- GaInPAs in R3m, #160, -1.5% isotropic strain within the (0001) plane: MACE-MPA-0 (machine-learned potential) lowest Γ-point phonon frequency excluding acoustic modes (imaginary reported as negative) 56.98 1/cm
- ZnCdMg2O4 in P4/mmm, #123: PW91 theoretical VBM–CBM gap 0.28 eV
- Ni2CoSi6 in I4/mmm, #139: SevenNet-l3i5 (machine-learned potential) atomic volume 13.1 Å3/atom
- AuCuSn2 in P-3m1, +3% biaxial strain in the (0001) plane: PW91 atomic volume 22.5 Å3/atom
- Ti3TaSi4 in Pmmm, #47, +1.6% isotropic strain within the (001) plane: LDA atomic volume 14.4 Å3/atom
- TiGeO4 in Cmmm, #65, under biaxial strain of +2% in the (100) plane, other dimensions fixed: GW (G0W0@PBEsol) theoretical minimum direct energy gap 2.596 eV
- GaGe2SbTe5 in P3m1, #156: PBE near-Fermi-level density of states (DOS, window half-width ≈ 0.2 eV) 0.290 states/eV per atom
- Ru7Ni3 in Amm2, +1.6% biaxial strain in the (100) plane, other dimensions held: PBE near-Fermi-level density of states (DOS, window half-width ≈ 0.2 eV) 1.242 states/eV per atom, ΔE vs. the undeformed cell 12.32 meV per atom, average in-plane stress (tensile positive) 9.361 GPa
- HgCd6Te7 in R3m, #160: Stillinger-Weber (force field) bulk modulus B0 43 GPa
- WMo2N3 in Cmc21: PBEsol atomic volume 9.9 Å3/atom
- BiGaCr6 in P-6m2, #187: r2SCAN+rVV10 magnetic moment per atom 0.21 μB per atom
- ZrHf2SiO8 in Pmm2, #25, in the unit cell of Hf2ZrTiO8: PBEsol theoretical VBM–CBM gap 1.40 eV
- face-centered cubic palladium: PW91 (remark: doubtful: the average over energy may be far from the value at the Fermi level itself, and can even change the other way) near-Fermi-level density of states (DOS, window half-width ≈ 0.4 eV) 1.669 states/eV per atom
- Ru3Ge in Pm-3m: PBEsol (remark: without LO-TO splitting) highest Γ-point phonon frequency 214 1/cm
- SnZrHf2O8 in Pmm2, #25: PBE theoretical minimum direct energy gap 2.651 eV
- AlGa4BSb6 in Cm, #8: PBEsol average distance from the Sb site to the atoms in its nearest-neighbour shell 2.579 Å
- Hf2TiNbN4 in Pmn21, -2% biaxial strain in the (001) plane: rSCAN near-Fermi-level density of states (DOS, window half-width ≈ 0.4 eV) 0.325 states/eV per atom, ΔE vs. the undeformed cell 18.70 meV per atom, average in-plane stress (tensile positive) -13.97 GPa
- SrCoNO2 in P4/mmm, +1.6% uniaxial strain along [110]: PBEsol magnetic moment per atom 0.07 μB per atom
- HfSnS2Se2, sheet, on the lattice of TiSnS2Se2: HSE06 theoretical VBM–CBM gap 0.00 eV
- LiKTe2 in P63/mmc, #194, at a pressure of 6 GPa: PBEsol (remark: without LO-TO splitting) highest Γ-point phonon frequency 272 1/cm
- WMoC2 in Pmm2, +1.6% uniaxial strain along [010]: PBE atomic volume 10.5 Å3/atom
- manganese selenophosphate (MnPSe3) in R-3, #148: LDA (remark: not the ground state) ΔHf -0.20 eV/atom
- Ge2SSe in R-3m: PBEsol ΔHf -0.27 eV/atom
- CSi3 in P3m1, #156: LDA near-Fermi-level density of states (DOS, window half-width ≈ 0.2 eV) 0.221 states/eV per atom, mean Fermi velocity ⟨vF⟩ 5.201 10⁵ m/s
- tristrontium tellurate (Sr3TeO6) in R-3, #148: r2SCAN CBM effective mass 0.46 m0
- wurtz-stannite SnCdLi2S4, +1.2% isotropic strain within the (001) plane: PET-MAD-S 1.6 (machine-learned potential) atomic volume 23.2 Å3/atom; vs experimental value: unstrained SnCdLi2S4 (Pmn21): volume 22.48 Å³/atom (296 K, diffraction)
- GaInN2 in P3m1, #156, 38% unlike-species pairs, P3m1 ordering: PET-OMat-S (machine-learned potential) ΔHf -0.17 eV/atom
- Ta2HfC3 in Immm, #71, -1% isotropic strain within the (001) plane: LDA near-Fermi-level density of states (DOS, window half-width ≈ 0.2 eV) 0.274 states/eV per atom, ΔE vs. the undeformed cell 5.434 meV per atom, average in-plane stress (tensile positive) -7.370 GPa
- SnSi3Ge4 in Cm, #8, -0.8% isotropic strain within the (001) plane: PBE ΔE vs. the undeformed cell 1.525 meV per atom, average in-plane stress (tensile positive) -1.218 GPa
- Si3CGe2 in P3m1, #156, -0.5% isotropic strain within the (10-10) plane: PET-OMAD-S (machine-learned potential) ΔE vs. the undeformed cell 0.636 meV per atom, average in-plane stress (tensile positive) -1.116 GPa
- ferberite (iron(II) tungstate) in P2/c, #13, AFM, alternating (001) planes: PBEsol (remark: doubtful) near-Fermi-level density of states (DOS, window half-width ≈ 0.4 eV) 0.605 states/eV per atom
- magnesia (MgO) in Fm-3m, #225, uniaxial strain ε = +0.75% along [110]: PBE+D3(BJ) CBM effective mass 0.35 m0